First-principles data

Calculations on altaite (lead monotelluride) with HSE06@PBE yield a computed max. energy gap near EF of 1.003 eV and a computed energy separation between the highest filled and lowest empty states of 1.003 eV. When PbTe (Fm-3m) is measured, the band gap is 0.31 eV (direct). With AM05, we obtain for neutral V(In) (site 1 of 2) in ordered In₀.₅Ga₀.₅P in P3m1 (simulation box of 32 atoms) (remark: doubtful: the moment doesn't fit the electron count, so bands are partly filled on this k-mesh) a computed max. energy gap near EF of 0.586 eV and a computed energy separation between the highest filled and lowest empty states of 0.000 eV. Experimentally, undoped In0.5Ga0.5P (alloy, F-43m) has a band gap of 1.9 eV (295 K). With WC, we obtain for Hf1 O8 Ti1 Zr2 in Cmmm a computed max. energy gap near EF of 2.548 eV and a computed energy separation between the highest filled and lowest empty states of 2.548 eV. With HSE06@PBE, we obtain for ordered ZnS₀.₅Se₀.₅ in P4̄m2 a computed max. energy gap near EF of 2.676 eV and a computed energy separation between the highest filled and lowest empty states of 2.676 eV. With PW91, we obtain for Hf(Sc) (site 1 of 2) in Al1 In1 N4 Sc2 in Cm (25% Hf doping) a computed max. energy gap near EF of 1.165 eV and a computed energy separation between the highest filled and lowest empty states of 0.000 eV. With DFT-PBEsol, we obtain for neutral V(Lu) in Cd1 Lu2 S4 in Fd3̄m (simulation box of 28 atoms) (remark: doubtful: the moment doesn't fit the electron count, so bands are partly filled on this k-mesh) a computed max. energy gap near EF of 0.826 eV and a computed energy separation between the highest filled and lowest empty states of 0.000 eV. As measured, undoped Cd1 Lu2 S4 (Fd-3m) has a band gap of 2.5 eV (powder, 300 K, optical). With DFT-PBE, we obtain for Cl12 Cs4 Ge1 Ti1 in R3̄m a computed max. energy gap near EF of 2.278 eV and a computed energy separation between the highest filled and lowest empty states of 2.278 eV. With B3LYP, we obtain for CuAlSi2O6 in C2/c a computed max. energy gap near EF of 4.709 eV and a computed energy separation between the highest filled and lowest empty states of 4.709 eV.